Calculated properties

Measurements on MoSe2 (P63/mmc) find a C33 of 54.9 GPa (femtosecond pump-probe), a C44 of 18.8 GPa (single crystal, micro-Brillouin light scattering) and a C66 of 71 GPa (single crystal, micro-Brillouin light scattering). Calculations on 2H-MoSe2 [P63/mmc] with DFT-LDA yield an elastic constant C33 of 52.4 GPa, an elastic constant C44 of 20.4 GPa and an elastic constant C66 of 75.5 GPa.

With rev-vdW-DF2, we obtain for CrLiGe2O6 pyroxene an elastic constant C33 of 164 GPa, an elastic constant C44 of 56.5 GPa and an elastic constant C66 of 63.9 GPa.

In experiments on W2ZrO8 (P213), the C44 is 27.4 GPa (alpha, cubic, 300 K, resonant ultrasound). With PBE0, we obtain for cubic W2ZrO8 [P213] an elastic constant C33 of 157 GPa, an elastic constant C44 of 29.8 GPa and an elastic constant C66 of 29.8 GPa.

Experiment gives ZnSe (F-43m) a C44 of 40 GPa (zincblende, 298 K). Calculations on zinc-blende ZnSe [F-43m] with BLYP yield an elastic constant C33 of 71.5 GPa, an elastic constant C44 of 35.1 GPa and an elastic constant C66 of 35.1 GPa.